## ordered Sn0.75Ge0.25O2 (space group P2), uniaxially strained by +2% along [010], zero transverse strain
PBEsol results
calculated energy band gap: 1.04 eV

## Sc8AlBN10 (space group R-3m)
PBE results
remark: doubtful: the gap is so narrow that the bands may be crossed or inverted
calculated energy band gap: 0.05 eV

## Ruddlesden-Popper Sr2SnO4 (space group I4/mmm), ε_biax = +1.5% in the (001) plane
GW (G0W0@PBE) results
calculated energy band gap: 4.01 eV
experimental value: unstrained Sr2SnO4 (Cmce): optical gap = 4.6 eV (roughly, at an unstated temperature, by optical absorption)

## AlB3N4 (space group Pmm2), at 1.5 GPa
HSE06 results
calculated energy band gap: 3.79 eV

## La2TaNbO8 (space group P2), +1% uniaxial strain parallel to [001]
PBE0 results
calculated energy band gap: 5.83 eV

## Mg2TiSiO6 (space group R3)
r²SCAN results
calculated energy band gap: 3.91 eV

## ZrO2 (space group P4_2/nmc), at 1.5 GPa
GW (G0W0@LDA) results
remark: doubtful: the result may have an error that comes from the set-up or the analysis
calculated energy band gap: 5.71 eV
experimental value: ZrO2 (tetragonal, P42/nmc) at ambient pressure: band gap = 5.8 eV

## Pt6HgSn (space group R-3m)
WC results
calculated energy band gap: 0.00 eV